1. In3Ga5As8 in R3m, at 4 GPa: WC (remark: doubtful: the gap is so narrow that the bands may be crossed or inverted) calculated minimum vertical band gap 0.062 eV
2. Cs$_{2}$LiCoI$_{6}$ in P-3m1, #164: HSE06 calculated minimum vertical band gap 2.033 eV
3. In$_{4}$Ga$_{2}$P$_{5}$As in P3m1, #156: r²SCANh calculated minimum vertical band gap 1.022 eV
4. chalcopyrite CdSnP2 in I-42d, +1.8% shear strain between [110] and [001]: B3LYP calculated minimum vertical band gap 1.385 eV; vs measured: unstrained CdSnP2 (I-42d): band gap 1.17 eV
5. Ca$_{2}$Sr$_{2}$SiGe in P-4m2, #115, at a pressure of 3 GPa: HSE06 calculated minimum vertical band gap 0.765 eV
6. AlSiSb in P3m1, #156, (11-20) biaxial strain, ε$_{∥}$ = +3%, ε$_{⊥}$ = 0: M06-2X calculated minimum vertical band gap 2.189 eV
7. MgLa$_{2}$SnO$_{6}$ in R-3, #148: LDA calculated minimum vertical band gap 4.497 eV
8. LaYO3 in R-3, +1.5% biaxial strain in the (11-20) plane, other dimensions held: DD-PBE0 calculated minimum vertical band gap 6.596 eV
9. Rb$_{5}$CuO$_{2}$Te in P4/mmm, #123, same cell size and shape as Cs$_{5}$CuO$_{2}$Te: WC calculated minimum vertical band gap 0.643 eV
10. SnPt$_{3}$S$_{4}$Se$_{4}$ in P3m1, #156, at a pressure of 1 GPa: SCAN+rVV10 (remark: doubtful: the gap is so narrow that the bands may be crossed or inverted) calculated minimum vertical band gap 0.976 eV
11. Bi$_{2}$O$_{2}$S in Pnnm, #58: r²SCANh calculated minimum vertical band gap 2.161 eV
12. Sn$_{2}$PtS$_{3}$Se$_{3}$ in P3m1, #156, [1-100] axis strained by +1%, remaining dimensions unchanged: SCAN+rVV10 calculated minimum vertical band gap 1.410 eV
13. Cs2PoBr6 in Fm-3m: HSE06 calculated minimum vertical band gap 3.346 eV
14. HfSn2PtS8 in C2/m: LAK calculated minimum vertical band gap 1.293 eV
15. HRhS2 in Pmn21: revPBE0 calculated minimum vertical band gap 2.345 eV, median energy of optical excitations 4.825 eV
16. Zn$_{4}$S$_{2}$SeTe in P3m1, #156: LDA (remark: doubtful: the gap is so narrow that the bands may be crossed or inverted) calculated minimum vertical band gap 0.095 eV